[PBEsol] BaZnPb2 (space group I4/mmm, No. 139): mean atomic volume = 29 Å³/atom
[r2SCAN] Mg3MnO4 (space group Pmmm, No. 47): mean atomic volume = 10 Å³/atom
[r2SCAN] CaMoSe4 (space group I41/a, No. 88): mean atomic volume = 28 Å³/atom
[HSE12s] Au4Ag4Ge (space group I4/mmm): mean atomic volume = 18 Å³/atom
[MS-B86bl] Bi2Te3 (space group R-3m): mean atomic volume = 33 Å³/atom; vs experiment: volume = 33.87 Å³/atom (diffraction)
[r2SCAN] Na3AuTe2 (space group I4132, No. 214), uniaxial strain ε = +3.6% along [111]: mean atomic volume = 31 Å³/atom
[LDA] Na2MgBr2Cl2 (space group I4/mmm): mean atomic volume = 24 Å³/atom
[PET-MAD-S 1.6 (machine-learned potential)] ordered Al0.25In0.25Ga0.5P0.25Sb0.75 (space group P1, No. 1), ordered, space group P1, 83% unlike pairs: mean atomic volume = 28 Å³/atom
[SevenNet-l3i5 (machine-learned potential)] BaB2GeO6 (space group R-3, No. 148): mean atomic volume = 12 Å³/atom
[PBEsol] ordered Mg0.5Zn0.375Cd0.125Se (space group C2, No. 5), uniaxial strain ε = +3% along [001]: mean atomic volume = 25 Å³/atom
[MACE-MPA-0 (machine-learned potential)] Ag3AsO4 (space group R3c, No. 161), uniaxial strain ε = +0.5% along [11-20]: mean atomic volume = 16 Å³/atom; vs experiment: unstrained Ag3AsO4 (P-43n): volume = 14.31 Å³/atom (diffraction)
[HSE06+D3] C6H10Cl4N4Pt (space group P-1, No. 2), P = 6 GPa: mean atomic volume = 10 Å³/atom; vs experiment: C6H10Cl4N4Pt (P-1) at ambient pressure: volume = 12.77 Å³/atom (293 K, diffraction)
[BEEF-vdW] ordered Mg0.25Cd0.5Hg0.25Te (space group P3m1, No. 156), ordered, space group P3m1, 10% unlike pairs: mean atomic volume = 37 Å³/atom
[r2SCAN] Ti10Zn8GaGe (space group I4/mmm): mean atomic volume = 15 Å³/atom
[PET-OMat-S (machine-learned potential)] Fe5Si (space group P-3m1, No. 164), (0001)-plane biaxial strain: -0.5%: mean atomic volume = 11 Å³/atom
[LDA] Sr4PbTe5 (space group I4/mmm, No. 139): mean atomic volume = 35 Å³/atom